crystal; symmetry; measured; method; calculated band gap [eV]
Co₈Ge; I4/mmm, no. 139; -; DFT (r2SCAN); 0.00
Ga₄ZnNiK; P4/mmm, no. 123; -; DFT (r2SCAN); 0.00
Ti₂YCeBa₂N₆; P1̄, no. 2; -; hybrid DFT (HSE06); 2.00
CaAgBi2; P4/nmm; -; r2SCAN+rVV10; 0.00
H₆O₁₃N₄; P1̄, no. 2; -; hybrid DFT (HSE06); 5.00
Ti₃Ba₂O₈; C2/m, no. 12; -; hybrid DFT (HSE06); 4.33
Al₂ZnSe₄; Fd3̄m, no. 227; Al2ZnSe4 (I-4): band gap 3.52 eV (13 K, optical energy gap); hybrid DFT (HSE06); 2.50
ZnBa₃O₄; Pmc2₁, no. 26; -; hybrid DFT (HSE06); 3.25
wurtzite ZnSe; P63mc; band gap 2.8 eV (wurtzite, 0 K, direct); hybrid DFT (HSE06); 2.51
α-WO₃; P4/ncc, no. 130; WO3 (P21/c): band gap 2.8 eV (approximate); hybrid DFT (HSE06); 2.38
TiAgIO₆; P312, no. 149; -; hybrid DFT (HSE06); 1.66
NaLa2Sc3; P-3m1; -; DFT (r2SCAN); 0.00